Computed values

LiRh$_2$In in Fm$\bar{3}$m, cubic | DFT-r2SCAN | magnetic moment 0.00 μB/atom
LuZnPSe in P6$_3$mc, hexagonal | r2SCAN+rVV10 | magnetic moment 0.00 μB/atom
Cu$_3$Fe$_2$O$_8$ in R3m, rhombohedral | DFT-r2SCAN | magnetic moment 0.23 μB/atom
KCa(OH)3 in R3c | r2SCAN+rVV10 | magnetic moment 0.00 μB/atom
SrLaFeGeO$_6$ in Cm, monoclinic | r2SCAN+U | magnetic moment 0.00 μB/atom
PaRu3B2 in P6/mmm | DFT-r2SCAN (remark: the magnetic order is undecided) | magnetic moment 0.10 μB/atom
NiS2 in Pbca | r2SCAN+rVV10 | magnetic moment 0.00 μB/atom
Cu$_2$InS$_3$ in Cc, monoclinic | r2SCAN+rVV10 | magnetic moment 0.00 μB/atom
TiFeAl in Cmcm, orthorhombic | DFT-PBE | magnetic moment 0.30 μB/atom
NdMn2Ge2 in I4/mmm | DFT-r2SCAN (remark: 4f moments left out) | magnetic moment 0.00 μB/atom [expt.: saturation moment per atom = 1.2 μB (ThCr2Si2 type, powder, 4.2 K, at 20 kOe, Faraday method)]
Sr$_2$AlOsO$_6$ in C2, monoclinic | r2SCAN+rVV10 | magnetic moment 0.00 μB/atom
Li$_5$Cu$_2$O$_7$(O$_2$)$_3$ in P1, triclinic | DFT-PBE | magnetic moment 0.05 μB/atom
ZrRh$_4$Al$_8$ in I4/mmm, tetragonal | DFT-PBE | magnetic moment 0.00 μB/atom
RbMnF3 in P63/mmc | r2SCAN+U | magnetic moment 0.00 μB/atom
BaB$_2$O$_3$F$_2$ in Pnc2, orthorhombic | DFT-PBE | magnetic moment 0.00 μB/atom
Cs$_3$AuPb$_4$ in Pmmn, orthorhombic | r2SCAN+rVV10 | magnetic moment 0.00 μB/atom
TbNiAl$_2$ in Cmcm, orthorhombic | DFT-r2SCAN (remark: 4f moments left out) | magnetic moment 0.00 μB/atom [expt.: saturation moment per atom = 1.755 μB (polycrystal, 2 K, isothermal magnetization)]
TaMoO4 in P2/c | r2SCANh | magnetic moment 0.00 μB/atom
BaTiO$_3$ in Amm2, orthorhombic | DFT-PBE | magnetic moment 0.00 μB/atom
Ge$_2$O$_3$(SO$_4$) in P1, triclinic | r2SCAN+U | magnetic moment 0.00 μB/atom
UTa$_4$N$_4$ in I4/m, tetragonal | DFT-r2SCAN | magnetic moment 0.00 μB/atom
TiO$_2$ in P$\bar{3}$m1, trigonal | DFT-r2SCAN | magnetic moment 0.00 μB/atom
Ba$_3$Zr$_4$SnO$_{12}$ in R3m, rhombohedral | DFT-r2SCAN | magnetic moment 0.00 μB/atom
Li3SbS4 in P3121 | DFT-r2SCAN | magnetic moment 0.00 μB/atom